Calculated properties

Compound, Space group, Case, Method, Remark, Result, experiment
GaAlBN3, P3m1, under 10 GPa pressure, GW (G0W0 from PBE), -, calculated minimum direct energy gap 5.078 eV, -
L12 Ni3Fe, -, -, DFT (r2SCAN), -, electronic density of states near the Fermi level (within about 0.2 eV) 0.594 states/eV per atom; mean Fermi speed 3.892 10⁵ m/s; spin polarization near E_F -58.02 %; maximum site-projected spin moment 3.163 Bohr magnetons, "ordered moment 2.99 μB (Cu3Au type, for Fe, ordered state)"
ScGaAl2N4 (scandium gallium aluminum nitride), P3m1, -, WC, doubtful, average electron effective mass 0.27 m_e, -
Ba2TaSnO6 (barium tantalum tin oxide), P4/mmm, -, DFT (LDA), -, density 7.687 g cm⁻³; mean nearest-neighbour (NN) spacing 2.182 angstrom; length of lattice vector a 5.943 angstrom; c lattice constant 4.099 angstrom; average distance from the Ba site to its 12 nearest neighbors 2.950 angstrom, -
GeSi3O8, C2, +1% (001) biaxial strain, HSE06@PBE, -, calculated VBM–CBM gap 6.80 eV, -
Zr3SiO8, R-3m, -, DFT-PBEsol, -, V/N 10.4 Å^3/atom, -
ScZnInO4 (scandium zinc indium oxide), R3m, +1.5% biaxial (0001) strain at constant perpendicular cell length, TPSS, -, calculated VBM–CBM gap 1.85 eV, -
CrVO4, P-421m, -, DFT-PBE, -, electronic density of states near the Fermi level (within about 0.4 eV) 0.379 states/eV per atom; spin polarization near E_F 79.45 %; maximum site-projected spin moment 2.319 Bohr magnetons, "CrVO4 (CrVO4 type, Cmcm): ordered moment 2.1 μB (for Cr, neutron diffraction)"
Ge2CO2, I-4m2, -, MACE-MPA-0+D3(BJ) (machine-learned potential), -, modulus of rigidity (Hill average) 58.40 GPa; aggregate Young's modulus Y (VRH) 146.5 GPa; second-order elastic constant C11 287.0 GPa; second-order elastic constant C12 33.17 GPa; second-order elastic constant C13 60.38 GPa; second-order elastic constant C33 101.3 GPa, -
Cd2PI, P3m1, -0.8% (0001) biaxial strain, rev-vdW-DF2, without LO-TO splitting, ω_max(Γ) 290 cm-1, -
AgCu2Sb, F-43m, -, DFT-PBEsol, -, heat of formation 0.23 eV atom⁻¹, -
Hf3ZrN2 (hafnium zirconium nitride), Amm2, -, SCAN, -, electronic density of states near the Fermi level (within about 0.2 eV) 0.419 states/eV per atom, -
BaAl2HfO6, P4/mmm, -, hybrid DFT (HSE06), -, calculated VBM–CBM gap 3.37 eV, -
Ag2NiGe2O6, Fdd2, -, PBE+U, -, "calculated lowest unoccupied minus highest occupied band energy on the Brillouin-zone sampling grid (can exceed the band gap, 0 if smaller than 0.1 eV) 0.81 eV", -
gamma-Si3N4, Fd-3m, -1.6% biaxial strain in the (001) plane, mBJ, -, calculated VBM–CBM gap 4.70 eV, "unstrained Si3N4 (cubic spinel, Fd-3m): band gap 4.8 eV (powder, soft X-ray absorption and emission spectroscopy)"
BaSrTi2O6 (barium strontium titanium oxide), Pm, under 4 GPa pressure, GW (G0W0 from PBE), -, calculated minimum direct energy gap 3.952 eV, "BaSrTi2O6 (alloy, Pm-3m): smallest direct gap 3.96 eV (film, optical transmittance)"